Simulation summary

cubic perovskite CaRuO3 by PBEsol (remark: not the ground state) → cell volume per atom 12 Å³ per atom [measured: CaRuO3 (Pnma): volume = 11.29 Å³/atom (diffraction)]
Al1 O3 Y1 (I4/mcm, tetragonal) by r2SCAN → cell volume per atom 10 Å³ per atom [measured: Al1 O3 Y1 (P63/mmc): volume = 12.34 Å³/atom (diffraction)]
rutile-type IrO2, (001) biaxial strain, ε = -1.5% by PBEsol → cell volume per atom 10 Å³ per atom [measured: unstrained IrO2 (P42/mnm): volume = 10.68 Å³/atom (diffraction)]
zincblende ZnS (F-43m, cubic), (001) biaxial strain, ε = -1% by PET-OMAD-S (machine-learned potential) → cell volume per atom 19 Å³ per atom [measured: unstrained ZnS (F-43m): volume = 20.51 Å³/atom (diffraction)]
ordered Sn0.75Si0.25 (P3m1, trigonal), (0001) biaxial strain, ε = -1% by SevenNet-0 (machine-learned potential) → cell volume per atom 32 Å³ per atom
hexagonal YSi2, (0001) biaxial strain, ε = +2% by PET-OMAD-S (machine-learned potential) → cell volume per atom 19 Å³ per atom [measured: unstrained YSi2 (P6/mmm): volume = 17.71 Å³/atom (diffraction)]
C5 Ta2 Ti1 V2 (I4/mmm, tetragonal) by PBEsol → cell volume per atom 10 Å³ per atom
Nb1 Se8 W3 (Pmm2, orthorhombic) by r²SCAN+D3(BJ) → cell volume per atom 21 Å³ per atom